| Formula | Symmetry | System | Method | Atomic volume [Å^3/atom] | experiment |
|---|---|---|---|---|---|
| simple cubic elemental bismuth | Pm-3m | - | PBE+D3(BJ) | 34.2 | Bi (R-3m): volume = 35.07 Å³/atom (78 K, diffraction) |
| NaCl-type yttrium monosulphide | - | under an applied pressure of 6 GPa | PET-OMAD-S (machine-learned potential) | 19.2 | YS (Fm-3m) at ambient pressure: volume = 20.65 Å³/atom (diffraction) |
| SnHgSeTe | Pmm2 | - | rSCAN | 29.2 | - |
| Sr3Fe2O5 | Immm | under biaxial strain of +0.5% in the (001) plane | GGA-PBEsol | 13.5 | - |